DFT results

TeCl2 in P42/mnm | r²SCAN+D4 | volume per atom: 39.5 Å3/atom
zinc-blende SiGe in F-43m | RPBE | computed band gap E_g: 0.72 eV; vs lab value: Si0.5Ge0.5 (alloy, amorphous): optical gap 1.45 eV (film, hydrogenated a-Si,Ge:H, about 50 at.% Ge, glow discharge, Tauc plot)
WSeS, nanosheet, +0.75% uniaxial strain along a shortest lattice vector | GFN1-xTB (tight binding) | electron effective mass m*: 0.42 m_e
ordered W0.5Mo0.5Se2 in Pmma, #51, +1% biaxial strain in the (001) plane, other dimensions held | PBE+D3(BJ) | computed direct gap E_g,dir: 1.116 eV; vs lab value: unstrained W0.5Mo0.5Se2 (alloy, P63/mmc): smallest direct gap 1.56 eV (optical absorption at room temperature)